First-principles data

magnesium tin oxide (MgSn3O4) (Amm2, no. 38) was studied in PBE+D3(BJ), where its V/N equals 17.2 A^3/atom.
Within r2SCAN+rVV10, cadmium manganese sulfide (Cd4MnS5) (Cm, no. 8) is found to have a largest atomic spin magnetic moment of 4.410 μB.
A nanosheet of ordered InTe0.5Se0.5 (R3m, no. 160) (1 layer) was studied in PBE+D3 (remark: doubtful), where its E_vac − E_CBM equals 3.76 eV.
Within DFT (PBE), the neutral Al vacancy (VAl) (site 2 of 2) in lead aluminum tin oxide (PbAl2SnO6) (R3, no. 146) (40-atom cell) is found to have a mean radial shift ⟨Δr⟩ of the defect's first neighbours (negative if inward) of 0.232 angstrom and a maximum displacement of a host atom from its unrelaxed position of 0.375 angstrom.
A neutral In vacancy in wurtzite InN (P63mc) (36-atom cell, In-rich) was studied in PET-OMat-S (machine-learned potential), where its energy of formation equals 6.08 eV.
tantalum vanadium niobium telluride (TaVNbTe6) (Cm, no. 8) was studied in revPBE (remark: doubtful: it includes the strain energy of another functional's geometry), where its ΔH_f equals -0.36 eV atom⁻¹.
Within r2SCAN+rVV10, a nanosheet of H4FeMnO4 (P2/m, no. 10) (1 layer) (remark: not the ground state) is found to have a largest atomic spin magnetic moment of 4.267 μB.
tantalum niobium vanadium nitride (TaNbVN3) (Amm2, no. 38) was studied in DFT (PBE), where its D(E) averaged from about 0.4 eV below to about 0.4 eV above E_F equals 0.157 states/eV per atom.
Within DFT (PBE), HfZrSi2SeS (P4mm, no. 99) is found to have a lattice constant a of 3.541 angstrom, a cell parameter along the c axis of 8.604 angstrom, a mass per unit volume of 6.724 g/cm3, an average nearest-neighbor distance of 2.639 angstrom, an average nearest-neighbor distance around S (CN = 5) of 2.801 angstrom and an average nearest-neighbor distance around Se (CN = 5) of 2.827 angstrom.
N substituting for Se (NSe) in Cd2ZnSeTe2 (P3m1, no. 156) (1 in 4) was studied in PET-OMat-S (machine-learned potential), where its substitutional energy equals 3.22 eV.
Neutral Ga on the In site (GaIn) (site 2 of 2) in indium gallium aluminum arsenide (In2GaAl2As5) (Cm, no. 8) (30-atom cell, from the pure elements) was studied in DFT (r2SCAN) (remark: doubtful: it includes the strain energy of another functional's geometry), where its energy of formation equals -0.26 eV.
Within DFT (PBEsol), Co3NiO6 (R3) is found to have a D(E) averaged from about 0.4 eV below to about 0.4 eV above E_F of 0.525 states/eV per atom, a spin polarization near the Fermi level of 28.78 % and a largest atomic spin magnetic moment of 0.698 μB.
Cu substituting for Ni (CuNi) in PdNiGeSi (Pmm2, no. 25) (25% Cu) was studied in LAK, where its D(E) averaged from about 0.4 eV below to about 0.4 eV above E_F equals 0.352 states/eV per atom.
Within WC, a (001)-oriented surface of cesium barium iodide (CsBaI3) (Pnma, no. 62) (10.1 Å film) is found to have an E_vac − E_CBM of 1.31 eV.
Within SevenNet-0 (machine-learned potential), the neutral Si vacancy (VSi) (site 3 of 3) in ordered Ni2Ge0.25Si0.75 (Pm, no. 6) (24-atom cell, from the pure elements) is found to have an energy of formation of 2.26 eV.
A (001)-oriented surface of open-framework Si (Si24) (6.4 Å film, hydrogen-capped) was studied in PBE+D2, where its IP equals 4.47 eV.
SnGe4Si (Imm2, no. 44) was studied in DFT (PBEsol), where its V/N equals 24.2 A^3/atom.
Within PET-OMat-S (machine-learned potential), a D023 TiAl3(100) slab (I4/mmm, no. 139) (5.8 Å film) is found to have a γ_surf of 1.62 J m-2.
Within r2SCAN+rVV10, Pd4Ga19Pb intermetallic (P4/m, no. 83) (remark: doubtful) is found to have a D(E) averaged from about 0.4 eV below to about 0.4 eV above E_F of 0.231 states/eV per atom.
tungsten cobalt boride (W2CoB2) (Immm, no. 71) was studied in DFT (PBEsol), where its ΔH_f equals -0.53 eV atom⁻¹.
Within PBE+D3(BJ), SnPtS2Se2 (P3m1, no. 156) is found to have a lattice constant a of 3.710 angstrom, a cell parameter along the c axis of 10.72 angstrom, a mass per unit volume of 6.964 g/cm3, an average nearest-neighbor distance of 2.546 angstrom and an average nearest-neighbor distance around Se (CN = 3) of 2.593 angstrom.
Within DFT-LDA, a B4 ZnO(10-10) slab (8.5 Å film) is found to have an IP of 6.24 eV. Experimentally, it has an ionisation energy of 8 eV ((10-10) face).
Within DFT (PBE), AlPb (P4/mmm) (remark: doubtful) is found to have a D(E) averaged from about 0.4 eV below to about 0.4 eV above E_F of 0.551 states/eV per atom.
Mg substituting for Ga (MgGa) in GaBP2 (P3m1, no. 156) (1 in 9) was studied in PET-OMat-S (machine-learned potential), where its substitutional energy equals 0.73 eV.
A sheet of NbW3Te2S2Se4 was studied in DFT-LDA (remark: doubtful: it includes the strain energy of another functional's geometry), where its ΔH_f equals -0.57 eV atom⁻¹.
Within DFT (PBE), the neutral Mg vacancy (VMg) (site 1 of 3) in magnesium cadmium zinc oxide (Mg3CdZn2O6) (Pm, no. 6) (24-atom cell) is found to have a calculated largest gap near E_F of 1.316 eV and a calculated occupied-unoccupied gap of 0.000 eV.
The neutral Si vacancy (VSi) in C54 TiSi2 (36-atom cell) was studied in DFT (r2SCAN), where its D(E) averaged from about 0.4 eV below to about 0.4 eV above E_F equals 0.414 states/eV per atom.
A sheet of Hf3S4Se2 (C2/m) (1 layer) was studied in HSE06@PBE, where its IP equals 6.32 eV.
a Ga3AlAs2P2(010) slab (Cm, no. 8) (9.8 Å film) was studied in HSE06@PBE, where its IP equals 5.63 eV.
a hexagonal diamond Sn(0001) slab (3.9 Å film, hydrogen-capped) was studied in DFT (PBE), where its E_vac − E_CBM equals 4.48 eV.
Within HSE06@PBE, Ge2SiN4 (P21/m, no. 11) is found to have a calculated smallest direct gap of 4.584 eV.
A nanosheet of ordered AlTe0.5Se0.5 was studied in DFT (PBEsol) (remark: doubtful), where its IP equals 5.21 eV.